Calculated properties

silver difluoride (AgF2) in I2_12_12_1
functional: r²SCAN
maximum local magnetic moment: 0.45 μ_B
spontaneous magnetization: 0.00 T
energy of the lowest non-ferromagnetic order relative to the ferromagnetic state: -61 meV per magnetic atom
lab value: AgF2 (orthorhombic, Pbca): ordered moment = 0.66 μB (for Ag, 4.2 K)

CuMgCoO3 in P2_1/m
functional: r²SCAN+U
magnetization M: 0.00 Bohr magnetons per atom

PtAlNbO6 in P2_12_12
functional: r²SCAN
formation enthalpy: -2.23 eV per atom

Hg9(AsO4)4 in R3c
functional: r²SCAN+rVV10
shear modulus μ: 21 GPa
Young's modulus E: 57 GPa

YCoTiI7 in P-3
functional: r²SCAN+U+rVV10
remark: the magnetic order is undecided
maximum local magnetic moment: 2.65 μ_B
spontaneous magnetization: 0.00 T
energy of the lowest non-ferromagnetic order relative to the ferromagnetic state: -6 meV per magnetic atom

GeTaSe4 in P2/c
functional: r²SCAN+rVV10
formation enthalpy: -0.59 eV per atom

Ba3O2(O2) in C2/m
functional: r²SCAN
formation enthalpy: -2.46 eV per atom

FeBe4Al in F-43m
functional: r²SCAN
formation enthalpy: -0.19 eV per atom

Cd4MnTeSe4 in I-4
functional: HSE
theoretical direct band gap: 1.48 eV

LiFeMoO4Cl in P2_1/m
functional: HSE
atomic volume: 15.4 A^3/atom
lab value: volume = 15.05 Å³/atom (diffraction)

TaMn in Pm-3m
functional: r²SCAN
bulk modulus B: 254 GPa

Ti2Se5 in P-1
functional: r²SCAN+rVV10
crystal density: 5.27 g/cm3
decomposition energy ΔE_d (compound minus competing phases): 6 meV per atom
cohesive energy (E_coh): 4.45 eV per atom